DFT results

1. Li8BaSrB4O12 (space group No. 65): GGA-PBE volumetric mass density 2.890 g/cm^3, average nearest-neighbor distance 1.669 Å, unit-cell parameter a 12.63 Å, cell parameter along the b axis 12.99 Å, unit-cell parameter c 3.612 Å, average nearest-neighbor distance at the 6-coordinate Ba site 2.693 Å
2. Cr3Pb (space group Pm-3n): GGA-PBEsol (remark: doubtful) volumetric mass density 10.88 g/cm^3, average nearest-neighbor distance 2.473 Å, unit-cell parameter a 4.804 Å, average nearest-neighbor distance at the 12-coordinate Pb site 2.686 Å
3. ScGaN2 (space group No. 166): GGA-PBE volumetric mass density 5.562 g/cm^3, average nearest-neighbor distance 2.188 Å, unit-cell parameter a 3.142 Å, unit-cell parameter c 14.95 Å, average nearest-neighbor distance at the 6-coordinate Sc site 2.226 Å
4. Zr4S5Se3 (space group No. 6): PBE+D3(BJ) volumetric mass density 4.650 g/cm^3, average nearest-neighbor distance 2.554 Å, unit-cell parameter a 6.209 Å, cell parameter along the b axis 3.591 Å, unit-cell parameter c 12.21 Å, lattice angle β of the conventional cell 90.41 °
5. HfPtSi (space group No. 62): GGA-PBE volumetric mass density 13.70 g/cm^3, average nearest-neighbor distance 2.569 Å, unit-cell parameter a 6.589 Å, cell parameter along the b axis 3.905 Å, unit-cell parameter c 7.569 Å, average nearest-neighbor distance at the 15-coordinate Hf site 3.048 Å; vs observed: a = 6.55, b = 3.881, c = 7.505 Å (quoted from experiment, on the paper's own axes)
6. Li2PbIn (space group No. 123): GGA-PBE volumetric mass density 6.551 g/cm^3, average nearest-neighbor distance 3.026 Å, unit-cell parameter a 5.020 Å, unit-cell parameter c 3.379 Å, average nearest-neighbor distance at the 8-coordinate In site 3.026 Å
7. SnCuO2 (space group No. 129): rev-vdW-DF2 volumetric mass density 6.069 g/cm^3, average nearest-neighbor distance 2.025 Å, unit-cell parameter a 3.827 Å, unit-cell parameter c 8.005 Å, average nearest-neighbor distance at the 4-coordinate Cu site 1.955 Å
8. galena (PbS) (space group No. 225): GGA-PBEsol volumetric mass density 7.713 g/cm^3, average nearest-neighbor distance 2.953 Å, unit-cell parameter a 5.906 Å, average nearest-neighbor distance at the 6-coordinate S site 2.953 Å; vs observed: density 7.6 g/cm³ (cubic, 298 K), a = 5.91 Å (cubic)
9. Ti3VNi2Al6 (space group No. 10): GGA-PBEsol volumetric mass density 4.634 g/cm^3, average nearest-neighbor distance 2.543 Å, unit-cell parameter a 7.125 Å, cell parameter along the b axis 2.856 Å, unit-cell parameter c 8.857 Å, lattice angle β of the conventional cell 109.6 °
10. linnaeite (Co3S4), biaxially strained by +2% in the (001) plane: GGA-PBE volumetric mass density 4.968 g/cm^3, average nearest-neighbor distance 2.178 Å, smallest first-neighbour distance of sulfur 2.147 Å, first-shell S bond distance (max.) 2.276 Å, out-of-plane strain normal to (001) -2.156 %; vs observed: unstrained Co3S4 (linnaeite, Fd-3m): density 4.8 g/cm³
11. HfNbO4 (space group No. 7): GGA-PBE volumetric mass density 8.184 g/cm^3, average nearest-neighbor distance 2.074 Å, unit-cell parameter a 5.104 Å, cell parameter along the b axis 5.140 Å, unit-cell parameter c 5.299 Å, lattice angle β of the conventional cell 101.7 °
12. CaLa2Hf (space group No. 164): GGA-PBE volumetric mass density 6.159 g/cm^3, average nearest-neighbor distance 3.418 Å, unit-cell parameter a 3.557 Å, unit-cell parameter c 12.21 Å, average nearest-neighbor distance at the 12-coordinate Hf site 3.464 Å
13. PtSi (space group No. 225): GGA-PBEsol volumetric mass density 11.87 g/cm^3, average nearest-neighbor distance 2.500 Å, unit-cell parameter a 4.999 Å, minimum nearest-neighbour distance for Pt 2.500 Å; vs observed: PtSi (Pnma): density 12.4 g/cm³ (300 K)
14. B4NAsSb2 (space group No. 160): LDA volumetric mass density 5.644 g/cm^3, average nearest-neighbor distance 1.940 Å, unit-cell parameter a 3.403 Å, unit-cell parameter c 33.06 Å, d_avg (B site to first-shell neighbours) 2.045 Å
15. ZrSiO4 (space group No. 65): GGA-PBEsol volumetric mass density 4.936 g/cm^3, average nearest-neighbor distance 1.852 Å, unit-cell parameter a 6.370 Å, cell parameter along the b axis 6.550 Å, unit-cell parameter c 2.956 Å, average nearest-neighbor distance at the 6-coordinate Zr site 2.069 Å; vs observed: ZrSiO4 (zircon, I41/amd): density 4.6 g/cm³ (pycnometry)
16. SbB2N3 (space group No. 193): rev-vdW-DF2 volumetric mass density 4.744 g/cm^3, average nearest-neighbor distance 1.573 Å, unit-cell parameter a 4.927 Å, unit-cell parameter c 6.173 Å, average nearest-neighbor distance at the 3-coordinate Sb site 2.111 Å